## CuAl3 [P4/mmm]
PBE results
density of states within about 0.2 eV of the Fermi level: 0.294 states/eV per atom
mean Fermi velocity: 11.11 10⁵ m/s
shear modulus (Hill average): 48.72 GPa
Young's modulus (Hill average): 124.6 GPa
Poisson's ratio (Hill average): 0.278
longitudinal speed of sound in a polycrystal: 6.315 km/s

## Ni6CuAl [P4/mmm], +5.4% shear strain between [001] and [110]
PBEsol results
density of states within about 0.2 eV of the Fermi level: 1.088 states/eV per atom
spin polarisation near the Fermi level: -38.63 %
largest spin moment on one atom: 0.411 μB
energy relative to the unstrained cell: 12.64 meV/atom
shear stress: 6.951 GPa

## tetrataenite (NiFe), uniaxial strain ε = +1.5% along [001]
revPBE results
density of states within about 0.2 eV of the Fermi level: 0.629 states/eV per atom
mean Fermi velocity: 4.616 10⁵ m/s
spin polarisation near the Fermi level: -43.57 %
largest spin moment on one atom: 2.665 μB
measured: unstrained NiFe (alloy, Fm-3m): ordered moment 2.6 μB (for Fe, neutron diffuse scattering)

## TaVNb2S8, sheet
PBEsol results
density of states within about 0.2 eV of the Fermi level: 0.584 states/eV per atom
largest spin moment on one atom: 0.981 μB

## Hg2TeS [P4/mmm, No. 123], with the lattice vectors of Pb2TeS
r²SCAN results
density of states within about 0.2 eV of the Fermi level: 0.624 states/eV per atom
mean Fermi velocity: 4.667 10⁵ m/s

## orthorhombic OsB2 [Pmmn], at 4 GPa
SCAN results
density of states within about 0.2 eV of the Fermi level: 0.179 states/eV per atom

## D022 VAl3
rSCAN results
density of states within about 0.2 eV of the Fermi level: 0.158 states/eV per atom
mean Fermi velocity: 2.240 10⁵ m/s

## RhIrO4 [Cmmm, No. 65], uniaxial strain ε = +0.8% along [001]
LDA results
density of states within about 0.2 eV of the Fermi level: 0.507 states/eV per atom

## ZrC2 [I41/amd, No. 141], with the lattice vectors of ZrO2
PBE results
density of states within about 0.2 eV of the Fermi level: 0.498 states/eV per atom

## Rh [Fm-3m, No. 225]
SCAN results
density of states within about 0.2 eV of the Fermi level: 1.184 states/eV per atom
mean Fermi velocity: 6.598 10⁵ m/s
shear modulus (Hill average): 173.3 GPa
Young's modulus (Hill average): 435.0 GPa
elastic constant C11: 474.2 GPa
elastic constant C12: 206.4 GPa
measured: shear modulus 150 GPa (fcc, 293 K), Young's modulus 370 GPa, C11 412.6 GPa (single crystal, 300 K), C12 193.5 GPa (single crystal, 300 K)

## CoPt2Ni [Pmmm]
PBE results
density of states within about 0.2 eV of the Fermi level: 1.175 states/eV per atom
mean Fermi velocity: 3.017 10⁵ m/s
spin polarisation near the Fermi level: -57.36 %
largest spin moment on one atom: 1.949 μB
Drude plasma energy (mean over directions): 6.213 eV
resistivity times mean free path, ρλ (mean over directions): 6.441 10⁻¹⁶ Ω m²

## Fe3Ni5 [Pm]
PBEsol results
density of states within about 0.2 eV of the Fermi level: 1.002 states/eV per atom
spin polarisation near the Fermi level: -56.99 %
largest spin moment on one atom: 2.600 μB